At the GFN1-xTB (tight binding) level, 4H-SiC (external pressure of 10 GPa) (remark: without LO-TO splitting) shows a top optical phonon of 809 cm⁻¹. When SiC (3C (zinc blende), F-43m) at ambient pressure is measured, the highest zone-centre phonon is 797.5 cm⁻¹ (292 K, FTIR reflectance).
At the HSEsol level, CuIn2O4 [Fd-3m] shows a largest spin moment on one atom of 0.604 μB.
According to PET-MAD-S 1.6 (machine-learned potential), YAlGa2N4 [R3m] has an energy of formation of -0.83 eV per atom.
According to PBE, PbGeSb2TeSe4 [Cm] has a volume of 30.5 Å³ per atom.
At the PBEsol level, ordered Ga0.25Al0.75As [Cm] (ordered Cm structure with 46% unlike-atom pairs) shows a volume of 22.9 Å³ per atom.
According to PBE, Ba2TiSnO6 [Pmm2] ((001) in-plane biaxial strain of +2%, no out-of-plane cell relaxation) has a mean distance to the nearest neighbour of 2.170 Å, a shortest distance from Ba to its first shell of neighbours of 2.853 Å and a longest distance from Ba to its first shell of neighbours of 3.019 Å.
According to PBE, Ti3Co3GeSi2 [P-62m] (at 6 GPa) has a volume of 12.9 Å³ per atom.
At the PBEsol level, omega-phase Ti shows a volume of 16.4 Å³ per atom. In the lab, Ti (P63/mmc) shows a volume of 17.66 Å³/atom (diffraction).
According to r2SCAN, NiCu [C2/m] has a calculated band gap of 0.00 eV.
At the PBEsol level, ScInO3 [I4/mcm] shows a volume of 12.7 Å³ per atom.
According to PBE, ordered ZnSe0.5Te0.5 [P3m1] (+2% [0001] uniaxial strain) (remark: without LO-TO splitting) has a top optical phonon of 190 cm⁻¹.
According to PBEsol, Ba2ZrTiO6 [P4/mmm] has a calculated band gap of 1.80 eV. In experiments on Ba2ZrTiO6 (alloy, Pm-3m), the band gap is 3.3 eV (diffuse reflectance).